Simulation summary

| Crystal | Space group | System | expt. | Theory | Result |
|---|---|---|---|---|---|
| Co2LiGe | Fm-3m, #225 | - | - | PBE | mass density 7.46 g/cm^3; formation energy with respect to competing phases -5 meV/atom; atomization energy per atom 4.05 eV per atom; density of states at the Fermi level 0.46 per eV per atom |
| CrScN2 | C2/c, #15 | - | - | a test of r²SCAN+rVV10's magnetic order (no splitting calculated) | HSE06-calculated average altermagnetic (AM) splitting of opposite-spin bands 0.000 eV |
| FeOCl·2H2O | P2_1, #4 | - | - | PBE | net magnetic moment μ 0.00 μB per atom |
| Ir4Rh3Fe9 | Pm-3m, #221 | - | - | r2SCAN | mass density 12.28 g/cm^3; formation energy with respect to competing phases 11 meV/atom; atomization energy per atom 5.62 eV per atom |
| NpCaSr2N4 | Fmm2, #42 | - | - | r2SCAN | largest atom-resolved magnetic moment 1.05 μB; spontaneous magnetization 0.00 T; ferromagnetic stabilization energy relative to the lowest competing magnetic order -22 meV per magnetic atom |
| Al3NiTi2 | P6_3/mmc, #194 | - | - | PBE | formation energy -0.48 eV per atom |
| Be3Na2KSb3 | P-62m, #189 | - | - | HSEsol | net magnetic moment μ 0.00 μB per atom |
| VCaSiO5 | C2/c, #15 | - | - | r²SCAN+U | cell volume per atom 11.2 Å³/atom |
| K2BC3N3 | P-62m, #189 | - | - | r2SCAN | formation energy -0.27 eV per atom |
| Ag2CaTiO4 | Pnnm | - | - | PBE | cell volume per atom 14.3 Å³/atom |
| ZrIr2 | Fd-3m | - | volume 16.61 Å³/atom (diffraction) | PBE | cell volume per atom 17.0 Å³/atom |
| InMg4LaCa4 | P4/mmm, #123 | - | - | PBE | largest atom-resolved magnetic moment 0.10 μB; spontaneous magnetization 0.01 T; Fermi-level spin polarization magnitude 6 %; ferromagnetic stabilization energy relative to the lowest competing magnetic order 2 meV per magnetic atom |
| Pd5BaSb3 | Cmcm, #63 | non-spin-polarized | - | r2SCAN | formation energy -0.69 eV per atom |
| Zr2VOs3 | P63/mmc | - | - | PBE | cell volume per atom 16.8 Å³/atom |
| Ti2CN | P6_3/mmc, #194 | - | - | r2SCAN | B0 273 GPa |
| ZnMnC2O6 | R-3, #148 | - | - | r²SCAN+U | net magnetic moment μ 0.00 μB per atom |